Calculated properties

HgZnMgTe3 (space group C2221); DFT-LDA (remark: doubtful: it includes the strain energy of another functional's geometry); ΔHf -0.44 eV atom⁻¹
AuGa3In2As6 (space group P3m1); PET-OMAD-S (machine-learned potential); bulk modulus K 61 GPa
Sn2AuPd5 (space group Amm2), pressure: 12 GPa; DFT (PBEsol); cell length a 4.541 angstrom; b-axis length 5.612 angstrom; lattice parameter c 9.511 angstrom; crystal density 13.24 g/cm³; avg. NN distance rNN 2.733 angstrom; shortest center-to-vertex distance in the Au coordination polyhedron 2.728 angstrom
Zn6K2O7 (space group P42/mnm), biaxial ε∥ = -0.75%, (100) plane; r2SCAN meta-GGA; V/N 13.0 Å³ per atom; vs experimental value: unstrained Zn6K2O7 (P42nm): volume 13.20 Å³/atom (diffraction)
Sb4PAs3 (space group Pmm2), lattice parameters set to In4PAs3 values; DFT (PBEsol); near-Fermi-level density of states (DOS, window half-width ≈ 0.2 eV) 0.510 states/eV per atom
PbSrAsI (space group Pmm2), pressure: 1 GPa; DFT (PBEsol) (remark: doubtful: the gap is so narrow that the bands may be crossed or inverted); theoretical Eg 0.13 eV
Mo2VSc (space group P2/m); PET-MAD-S 1.6 (machine-learned potential); Voigt–Reuss–Hill shear modulus 61.61 GPa; Hill-averaged Young's modulus 164.2 GPa; Poisson's ratio (Voigt–Reuss–Hill average) 0.333; polycrystalline longitudinal sound velocity 5.766 km s⁻¹; polycrystalline transverse sound velocity 2.889 km s⁻¹; Debye temperature from elastic constants 381.4 K
W7Ru (space group Im-3m), -1.6% [111] uniaxial strain; CHGNet 0.3.0 (machine-learned potential); V/N 15.9 Å³ per atom
Cu10HfCa (space group P6/mmm); DFT (PBEsol); V/N 13.8 Å³ per atom
Ba3ZrTi2O9 (space group Amm2); MACE-MPA-0+D3(BJ) (machine-learned potential); V/N 13.6 Å³ per atom
ordered Hf0.5Ti0.5C (space group P4/mmm); DFT-LDA; bulk modulus K 269 GPa
Mo2W (space group P-3m1), biaxial ε∥ = +2.4%, (0001) plane; PET-OMat-S (machine-learned potential); ΔE vs. the undeformed cell 23.83 meV/atom; half-trace of the in-plane stress tensor (compression negative) 9.854 GPa